Calculated properties

Task: estimate the hybrid DFT (HSE06) result for AgAl5S8 (space group F-43m) (at 9 GPa).
Answer: computed direct band gap 2.581 eV

Q: What does PBE+SOC give for potassium bromide (KBr) (space group Fm$\bar{3}$m, #225) (with the lattice vectors of KCl)?
A: The computed direct band gap is 4.698 eV.
As measured, unstrained KBr (Fm-3m) has a band gap of 7.6 eV.

Q: What does DFT (PBE) give for cadmium bismuth tantalum oxide (Cd$_2$BiTaO$_6$) (space group R$\bar{3}$, #148)?
A: The computed direct band gap is 1.996 eV.

Q: What does HSE06@PBE give for zinc-blende AlAs (space group F-43m) (-3% biaxial strain in the (001) plane, other dimensions held)?
A: The computed direct band gap is 3.274 eV.
Experiment gives unstrained AlAs (F-43m) a smallest direct gap of 3.0 eV (298 K).

Task: estimate the PBE0 result for 2H-PbI2 (space group P-3m1) (+3% biaxial strain in the (0001) plane, other dimensions held).
Answer: computed direct band gap 3.596 eV
As measured, unstrained PbI2 (2H, P-3m1) has a band gap of 2.55 eV (single crystal, 4.5 K, extrapolated from n = 2, 3 exciton lines, E perpendicular to c, exciton series limit).

Q: What does mBJ give for cadmium tin oxide (CdSnO$_2$) (space group P4mm, #99)?
A: The computed direct band gap is 1.731 eV.

Task: estimate the RPBE result for zinc-blende ZnS (space group F$\bar{4}$3m, #216) (ε_[110] = -1.6%, uniaxial).
Answer: computed direct band gap 2.130 eV
Measurements on unstrained ZnS (β, F-43m) find a band gap of 3.6 eV (0 K).

Task: estimate the SCAN result for a sheet of Hf$_2$TiS$_3$Se$_3$ (in-plane strain: +3%, biaxial).
Answer: computed direct band gap 1.086 eV

Task: estimate the HSE06+D3(BJ) result for cesium mercury fluoride (CsHgF$_3$) (space group Pm$\bar{3}$m, #221) (with the lattice vectors of CsPbF$_3$).
Answer: computed direct band gap 3.635 eV

Q: What does hybrid DFT (HSE06) give for LuScTaNbO$_8$ (space group P2, #3) (+4.5% (010) biaxial strain)?
A: The computed direct band gap is 4.801 eV.

Task: estimate the PBE0@PBE result for MgGeO$_3$ (space group R32, #155) (with the lattice vectors of MgSnO$_3$).
Answer: computed direct band gap 4.100 eV
When unstrained MgGeO3 (Pbca) is measured, the optical gap is 5.68 eV (polycrystal, 295 K, diffuse reflectance).

Task: estimate the rVV10 result for MgGe$_2$TiO$_5$ (space group P3m1, #156) (0.5 GPa).
Answer: computed direct band gap 0.175 eV